Computed values

[PBEsol] monoclinic InCsAs [C2/m]: lowest optical phonon at the zone centre (negative if imaginary) = 48.77 cm⁻¹
[r²SCAN+rVV10] tetragonal AgNiTi₄ [P4/mmm]: volume = 16 Å³ per atom
[HSE06+D3] monoclinic C₆H₃Cl₃ [C2/c], at p = 3 GPa: lattice constant a = 9.070 Å, lattice constant b = 10.83 Å, lattice constant c = 6.587 Å, density = 2.010 g/cm³, mean distance to the nearest neighbour = 1.311 Å, shortest distance from H to its first shell of neighbours = 1.079 Å
[PET-OMAD-S (machine-learned potential)] cubic CdAuLaCa [F4̄3m]: lowest optical phonon at the zone centre (negative if imaginary) = 53.58 cm⁻¹
[PBEsol] rhombohedral FeSc₃S₆ [R3̄], magnetic moments reversed on every other (0001) plane: lattice constant a = 10.20 Å, lattice constant c = 12.63 Å, density = 3.356 g/cm³, mean distance to the nearest neighbour = 2.354 Å
[PBEsol+SOC] monoclinic URbO₃Cl [P2₁/m]: volume = 21 Å³ per atom [lab value: volume 20.88 Å³/atom (296 K, diffraction)]
[PBEsol+DMFT] rhombohedral SnNi₆Ca₂C [R3̄m], -1.2% biaxial strain parallel to (0001): largest lasting moment of a d shell in the paramagnet = 0.059 μB, largest instantaneous moment of a d shell = 0.981 μB, mass enhancement of the quasiparticles = 1.316
[PBEsol] rhombohedral Cu₃Co₄ [R3̄m]: formation energy = 0.1 eV per atom
[r2SCAN] orthorhombic CoIr₄Ru₃ [Amm2]: longest distance from Co to its first shell of neighbours = 2.694 Å
[PBEsol] rhombohedral Sn₄Cu₂Pd [R3̄m]: volume = 20 Å³ per atom
[r²SCAN+D4] tetragonal NaHTe [P4/nmm]: mean electron effective mass = 1.03 electron masses
[r²SCAN+D3(BJ)] triclinic C₁₁H₁₂FIN₄O₃ [P1]: hole mass (harmonic mean over directions) = 2.417 m_e